crystal, symmetry, system, measured, theory, remark, result
triniobium aluminide, "Cmcm, #63", -, "Nb3Al (Pm-3n): formation enthalpy -77 kJ/mol (powder, 298 K, Knudsen effusion vapour pressure)", r2SCAN, -, formation energy -0.2 eV/atom
Rb4BaI6(01-12) surface, "R-3c, #167", -, -, r2SCAN+rVV10, -, surface energy 0.2 J/m2
V4AlC3 MAX phase, -, -, -, r2SCAN, -, shear modulus 178 GPa; Young's modulus 425 GPa
Zn2GeS4, I-42m, -, -, r2SCAN, -, volume 21 Å³/atom
CaAu2P4, "Fddd, #70", -, -, QSGW, -, calculated band gap 0.6 eV
Zr4CuSi, P4/mcc, (211) surface, -, r2SCAN, -, work function 4.0 eV
Y2MnIr3, "P6_3/mmc, #194", -, -, r2SCAN, -, shear modulus 62 GPa; Young's modulus 167 GPa
NbV2C2, "R-3m, #166", Cl interstitial, -, r2SCAN, with one C atom pushed out of its site, volume that one added Cl atom takes up 13.6 Å³
ZrNiGe, Pnma, -, -, r2SCAN, -, formation energy -0.8 eV/atom
SrBi4O8, "P-1, #2", -, -, r2SCAN, -, bulk modulus 37 GPa
Pb5Zr2Ti3O15, Pmm2, -, -, r2SCAN, -, formation energy -2.6 eV/atom
HoNi2Si3, I4/mmm, face: (1 1 4), -, "r2SCAN, with faces that a learned potential relaxed and DFT didn't", -, "formation energy of a 5 nm particle, from slabs that a learned potential relaxed and DFT didn't -0.500 eV per atom"
Ba4VN4, P-1, (111) surface, -, r2SCAN+rVV10, -, surface energy 0.6 J/m2
Ba4As4Se11, "Pnnm, #58", -, -, HSE06, -, calculated least direct gap 1.57 eV; calculated band gap with spin-orbit coupling 1.52 eV
AuScS2, R-3m, -, -, HSE06, -, net magnetic moment 0.0 μB/atom
Ag2MgGeSe4, "I-4, #82", -, -, HSE06, -, energy of the cheapest swap of two unlike atoms 0.30 eV
Ag2HgGeTe2Se2, "C2, #5", -, -, HSE06, -, calculated band gap 0.6 eV
Ag3BiSe3, "P-31m, #162", "neutral vacant Ag site, silver-rich environment", -, r2SCAN+rVV10, -, formation energy 0.2 eV
KAlSiO4, P31c, (11-20) surface, -, r2SCAN+rVV10, -, surface energy 1.6 J/m2
Zn2VO4, "Imma, #74", -, -, r2SCAN+U, -, net magnetic moment 0.0 μB/atom
Cs3CaCu4(SO4)8, "P1, #1", -, -, r2SCAN+U, -, volume 14 Å³/atom
Ba2Sb2O7, "P-1, #2", -, -, r2SCAN, -, electronic permittivity by r2SCAN 3.50
Ge2MoO6, "C2/c, #15", -, -, r2SCAN+U, -, calculated band gap 1.4 eV
Hg2CdZnS4, "I-42m, #121", -, -, "HSE06 with spin-orbit coupling where it matters, at 300 K", -, density-of-states mass of the holes in HSE06 1.36 mₑ